First-principles data

Formula, Symmetry, System, experimental value, Method, Remark, Result
TiPtSi, F-43m, -2.4% biaxial strain in the (001) plane, -, GGA-PBE, -, density 8.935 g/cm³; mean distance to the nearest neighbour 2.540 Å; shortest distance from Pt to its first shell of neighbours 2.540 Å; longest distance from Pt to its first shell of neighbours 2.540 Å; strain normal to the (001) plane 3.024 %
monoclinic Pb₆SSe₃Te₂, Pm, uniaxially strained by -1.5% along [001], -, GGA-PBEsol, -, computed smallest direct gap 0.268 eV
Rb2MnTe2, Ibam, -, -, GGA-PBEsol, -, longest distance from Te to its first shell of neighbours 2.719 Å
rhombohedral AgNi, R3̄m, uniaxially strained by +1.5% along [0001], -, MS2, doubtful, density of states within about 0.2 eV of the Fermi level 1.003 states/eV per atom
sphalerite (ZnS), -, under biaxial strain of +2.4% in the (001) plane, "unstrained ZnS (sphalerite, F-43m): band gap 3.7 eV (0 K)", HSE06@PBE, -, computed band gap 2.93 eV
ε-FeSi, -, under biaxial strain of +0.8% in the (001) plane, "unstrained FeSi (cubic B20, P213): highest zone-centre phonon 454 cm⁻¹ (single crystal, 4 K, far-infrared reflectivity)", GGA-PBEsol, without LO-TO splitting, highest zone-center phonon 476 cm-1
orthorhombic Ag₃InO₂, Cmce, -, -, PET-OMat-S (machine-learned potential), doubtful: it relaxed to a cell whose proportions differ from the given one's by over 8%, volume 20.2 Å³/atom
orthorhombic TiSiO₄, Cmmm, "biaxially strained by +1% in the (001) plane, cell otherwise fixed", -, GGA-PBE, -, lowest optical phonon at the zone centre (negative if imaginary) -91.18 cm⁻¹
orthorhombic GaIn₃P₄, Amm2, "biaxially strained by +1.5% in the (001) plane, cell otherwise fixed", -, DFT-LDA, -, "hole mass (harmonic mean over directions) 0.107 m_e; energy relative to the unstrained cell 5.362 meV/atom; mean in-plane stress, positive in tension 2.314 GPa"
hexagonal Ti₃P₂S₃, P6̄2m, -, -, GGA-PBEsol, -, formation energy -1.00 eV/atom
cubic YKCs₂Cl₆, Fm3̄m, -, -, GGA-PBEsol, doubtful, hole mass (harmonic mean over directions) 2.245 m_e
cubic VSr₃O₄, Pm3̄m, -, -, GGA-PBEsol, -, bulk modulus 107 GPa
MgHg2BeS4, P3m1, -, -, MACE-MPA-0+D3(BJ) (machine-learned potential), -, elastic constant C44 12.10 GPa; Poisson's ratio (Hill average) 0.387; longitudinal speed of sound in a polycrystal 3.894 km/s; transverse speed of sound in a polycrystal 1.671 km/s; elastic Debye temperature 200.8 K
monoclinic AlInSc₄N₆, C2/m, "under uniaxial strain of +2% in the [001] direction, other dimensions fixed", -, PET-OMat-S (machine-learned potential), -, "energy relative to the unstrained cell 5.250 meV/atom; uniaxial stress, positive in tension 7.372 GPa"
Ga8P7As, R3, -2% biaxial strain in the (0001) plane, -, GFN1-xTB (tight binding), -, "energy relative to the unstrained cell 6.768 meV/atom; mean in-plane stress, positive in tension -2.649 GPa"
trigonal AlLiS₂, P3m1, -, -, DFT-LDA, -, elastic constant C33 68.25 GPa; elastic constant C44 13.24 GPa
Ga2AlPAs2, I-4m2, -, -, GGA-PBE, -, electron effective mass 0.09 m_e
WCoAl, P3112, -, -, GGA-PBEsol, -, density of states within about 0.2 eV of the Fermi level 0.722 states/eV per atom
elpasolite YLiCs₂Cl₆, -, -, volume 28.82 Å³/atom (diffraction), GGA-PBE, -, volume 29.9 Å³/atom
monoclinic NbTa₃C₄, C2/m, uniaxially strained by +0.8% along [010], -, DFT-LDA, -, computed band gap 0.00 eV
Co2PtSi6, Immm, -, -, SevenNet-l3i5 (machine-learned potential), -, shear modulus (Hill average) 30.07 GPa; Young's modulus (Hill average) 84.62 GPa
KCaCO3F, P-6m2, +2% biaxial strain in the (0001) plane, -, r²SCAN, doubtful, hole mass (harmonic mean over directions) 1.630 m_e
monoclinic SnBr₄, P2₁/c, under +0.75% shear between [010] and [001], -, rev-vdW-DF2, -, electron effective mass 0.62 m_e
rhombohedral MgSiN₂, R3m, -, "MgSiN2 (wurtzite-type superstructure, orthorhombic, Pna21): band gap 5.6 eV (powder, X-ray absorption and emission spectroscopy)", HSE03, -, computed band gap 2.69 eV